{"formula": "rhombohedral GdCuO2", "sg": "#166", "xc": "r2SCAN", "volume per atom [A^3/atom]": 16.0}
{"formula": "trigonal RbSc2B2O2", "sg": "#164", "xc": "r2SCAN", "volume per atom [A^3/atom]": 12.7}
{"formula": "rhombohedral Al2SiSe", "sg": "#155", "xc": "HSE06", "volume per atom [A^3/atom]": 29.1}
{"formula": "orthorhombic BeSiP2", "sg": "#33", "xc": "r2SCAN", "volume per atom [A^3/atom]": 16.7}
{"formula": "orthorhombic Fe19Ga3GeTe4", "sg": "#25", "xc": "r2SCAN", "volume per atom [A^3/atom]": 15.1}
{"formula": "NaTa14Nb4S4", "sg": "P4/mmm", "xc": "r2SCAN", "volume per atom [A^3/atom]": 18.6}
{"formula": "trigonal Zr13Hg6N8", "sg": "#164", "xc": "r2SCAN", "volume per atom [A^3/atom]": 16.3}
{"formula": "rhombohedral SbSi2As9Te3Se3", "sg": "#146", "xc": "r2SCAN", "volume per atom [A^3/atom]": 31.2}
{"formula": "monoclinic Li15FeO7N", "sg": "#8", "xc": "r2SCAN", "volume per atom [A^3/atom]": 8.2}
{"formula": "trigonal CoMn2O6", "sg": "#162", "xc": "r²SCAN+U+rVV10", "volume per atom [A^3/atom]": 10.3}
{"formula": "tetragonal Li3CuGa4S8", "sg": "#81", "xc": "r2SCAN", "volume per atom [A^3/atom]": 19.5}
{"formula": "NaTi9Ta4NS25", "sg": "P1", "xc": "r2SCAN", "volume per atom [A^3/atom]": 21.9}
{"formula": "pyrochlore dysprosium ruthenate", "xc": "r2SCAN", "volume per atom [A^3/atom]": 11.8}
{"formula": "tetragonal RbNa2PO4", "sg": "#121", "xc": "r2SCAN", "volume per atom [A^3/atom]": 14.5}
{"formula": "monoclinic GeTa2O6", "sg": "#15", "xc": "r2SCAN", "volume per atom [A^3/atom]": 12.6}
{"formula": "Na2Ti3Cl8", "sg": "R-3m", "xc": "r²SCAN+U", "volume per atom [A^3/atom]": 24.5, "experimental value": "volume 24.20 Å³/atom (diffraction)"}
{"formula": "trigonal Ni6Cu3GaSi2", "sg": "#164", "xc": "r2SCAN", "volume per atom [A^3/atom]": 10.9}
{"formula": "Hf3Ti3C2N3", "sg": "Cm", "xc": "r2SCAN", "volume per atom [A^3/atom]": 11.9}
{"formula": "cubic Ti4Zn2O", "sg": "#227", "xc": "r2SCAN", "volume per atom [A^3/atom]": 13.7}
{"formula": "Rh2Pt6P3", "sg": "I41md", "xc": "r2SCAN", "volume per atom [A^3/atom]": 15.0}
{"formula": "monoclinic Pb2YSbO6", "sg": "#5", "xc": "r2SCAN", "volume per atom [A^3/atom]": 14.5, "experimental value": "Pb2YSbO6 (C2/c): volume 14.33 Å³/atom (300 K, diffraction)"}
{"formula": "orthorhombic BiAlO3", "sg": "#54", "xc": "r2SCAN", "volume per atom [A^3/atom]": 13.3}
{"formula": "orthorhombic Li2CdGeO4", "sg": "#31", "xc": "HSEsol", "volume per atom [A^3/atom]": 11.4, "experimental value": "volume 11.65 Å³/atom (diffraction)"}
{"formula": "Li2TeO4", "sg": "P21/c", "case": "no spin", "xc": "r²SCAN+rVV10", "volume per atom [A^3/atom]": 10.3, "experimental value": "Li2TeO4 (P4122): volume 10.82 Å³/atom (diffraction)"}